Simulation summary

Task: estimate the PBEsol result for Cd4ZnTe5 in I-4m2 (remark: without LO-TO splitting).
Answer: maximum zone-center phonon frequency (no LO-TO splitting) 175 cm^-1

Q: What does optPBE-vdW give for K2PbBr4 in C2/m (remark: doubtful: it relaxed to a cell whose proportions differ from the given one's by over 8%; without LO-TO splitting)?
A: The maximum zone-center phonon frequency (no LO-TO splitting) is 134 cm^-1.

Task: estimate the PBEsol result for ScTiCu4In2 in P4/mmm (remark: without LO-TO splitting).
Answer: maximum zone-center phonon frequency (no LO-TO splitting) 253 cm^-1

Q: What does PBEsol give for Li2PbGeS3Se in Cm (+2% biaxial strain in the (010) plane) (remark: without LO-TO splitting)?
A: The maximum zone-center phonon frequency (no LO-TO splitting) is 378 cm^-1.

Task: estimate the GFN1-xTB (tight binding) result for WNbZrSnS8 in P-1, triclinic (remark: without LO-TO splitting).
Answer: maximum zone-center phonon frequency (no LO-TO splitting) 364 cm^-1

Task: estimate the SevenNet-0 (machine-learned potential) result for BaMnSb in P4/nmm, tetragonal (remark: not the ground state; without LO-TO splitting).
Answer: maximum zone-center phonon frequency (no LO-TO splitting) 151 cm^-1

Q: What does PET-MAD-S 1.6+D3(BJ) (machine-learned potential) give for SiH3I in Pmn2_1, orthorhombic (remark: without LO-TO splitting)?
A: The maximum zone-center phonon frequency (no LO-TO splitting) is 2306 cm^-1.

Task: estimate the PBEsol result for BSiPN4 in R3 (+4.5% biaxial strain in the (10-10) plane) (remark: without LO-TO splitting).
Answer: maximum zone-center phonon frequency (no LO-TO splitting) 1195 cm^-1

Q: What does rVV10 give for 2H-niobium disulphide (applied [1-100]–[0001] shear of +6.75%) (remark: without LO-TO splitting)?
A: The maximum zone-center phonon frequency (no LO-TO splitting) is 386 cm^-1.
When unstrained NbS2 (3-layer polytype, R3m) is measured, the highest zone-centre phonon is 450 cm⁻¹ (Raman spectroscopy).

Q: What does optB88-vdW give for LuBiO2I2 in P4mm, tetragonal (remark: without LO-TO splitting)?
A: The maximum zone-center phonon frequency (no LO-TO splitting) is 466 cm^-1.

Task: estimate the r2SCAN+D3(BJ)-ATM result for Ba3SrTa2O9 in P-3m1 (remark: without LO-TO splitting).
Answer: maximum zone-center phonon frequency (no LO-TO splitting) 844 cm^-1

Task: estimate the PBEsol result for alpha-V2O5 in Pmmn (+3% biaxial strain in the (100) plane) (remark: without LO-TO splitting).
Answer: maximum zone-center phonon frequency (no LO-TO splitting) 1038 cm^-1
In the lab, unstrained V2O5 (Pmmn) shows a highest zone-centre phonon of 992 cm⁻¹ (Raman spectroscopy).